Simulation summary

* PtSr<sub>2</sub> [Pca2<sub>1</sub>, #29]: DFT (PBE) formation enthalpy -0.67 eV per atom
* Ga<sub>2</sub>Ir<sub>2</sub>Nb<sub>2</sub>Li [P-4m2, #115]: r2SCAN meta-GGA average volume per atom 16.0 A^3/atom
* Zr<sub>2</sub>LuTlS<sub>6</sub> [P6<sub>3</sub>/mcm, #193]: HSE06 hybrid DFT computed bandgap energy 1.90 eV
* Rb3NaMgTeO6 [C2]: r2SCAN meta-GGA average volume per atom 14.8 A^3/atom
* ScS [P6<sub>3</sub>/mmc, #194]: DFT (PBE) average volume per atom 17.8 A^3/atom; vs measured: ScS (Fm-3m): volume = 17.23 Å³/atom (diffraction)
* LaLiSi [I4<sub>1</sub>md, #109]: r2SCAN meta-GGA formation enthalpy -0.50 eV per atom
* BeLiN [P2<sub>1</sub>3, #198]: DFT (PBE) bulk modulus B 114 GPa
* MoWTiB<sub>6</sub> [R3m, #160]: r2SCAN meta-GGA net magnetization 0.00 μB/atom